{"formula": "monoclinic PdS4Se2Ta2", "sg": "Cm", "case": "nanosheet, 2-layer slab", "xc": "PBE+D3(BJ)", "energy of cleavage [J/m²]": 0.54}
{"formula": "rutile-type O2Ru", "case": "neutral Ru vacancy, periodic cell with 24 atoms", "xc": "PBE", "electronic density of states near the Fermi level (within about 0.4 eV) [states/eV per atom]": 0.537}
{"formula": "trigonal SSe5Sn3", "sg": "P3m1", "case": "neutral S vacancy, periodic cell with 36 atoms", "xc": "HSE06", "calculated maximum gap around the Fermi energy [eV]": 0.920, "calculated HOMO-LUMO gap [eV]": 0.920, "expt.": "undoped SSe5Sn3 (alloy, P-3m1): optical gap = 1.41 eV (300 K, piezoreflectance)"}
{"formula": "triclinic GeSi", "sg": "P1", "case": "Al-for-Si substitution (site 3 of 4), substituted fraction x = 1/16", "xc": "vdW-DF-C09", "remark": "doubtful: it includes the strain energy of another functional's geometry", "substitution energy E_sub [eV]": 0.57}
{"formula": "orthorhombic zinc tin oxide Zn2SnO4 (010) surface", "sg": "Pbam", "case": "9.7 Å thick", "xc": "HSE06@PBE", "CBM depth below vacuum [eV]": 4.33, "expt.": "Zn2SnO4 (Fd-3m): electron affinity = 4.1 eV"}
{"formula": "monoclinic N3Na (100) surface", "case": "14.8 Å thick", "xc": "HSE06@PBE", "calculated bandgap [eV]": 5.41}
{"formula": "ZnGeBr6", "sg": "R3", "case": "sheet, 2 layers", "xc": "LDA", "ionization potential (IP) [eV]": 7.09}
{"formula": "rhombohedral Al3NO3", "sg": "R-3m", "xc": "revTPSS", "calculated maximum gap around the Fermi energy [eV]": 4.017, "calculated HOMO-LUMO gap [eV]": 4.017}
{"formula": "tetragonal barium strontium chloride BaSrCl4", "sg": "P4/mmm", "case": "neutral Ba vacancy, periodic cell with 24 atoms", "xc": "PBE+D3", "net magnetic moment of the simulation cell (spin only) [μB]": 1.931, "largest on-site spin moment [μB]": 0.201}
{"formula": "hexagonal indium aluminum oxide InAlO3", "sg": "P63/mmc", "case": "neutral interstitial Al, 30-atom simulation cell, with respect to the elemental phases", "xc": "PBEsol+D3(BJ)", "remark": "doubtful: it includes the strain energy of another functional's geometry", "E_f [eV]": 3.83}
{"formula": "tetragonal Y-Ir compound Y5Ir3", "sg": "P4/ncc", "case": "Zr-for-Y substitution (10-fold site), substituted fraction x = 1/20", "xc": "PBE", "substitution energy E_sub [eV]": -0.07}
{"formula": "orthorhombic Ti-Mn-Sn compound TiMn2Sn", "sg": "Ama2", "xc": "MACE-MPA-0 (machine-learned potential)", "Voigt–Reuss–Hill shear modulus [GPa]": 29.37, "Hill Young's modulus E_H [GPa]": 78.12}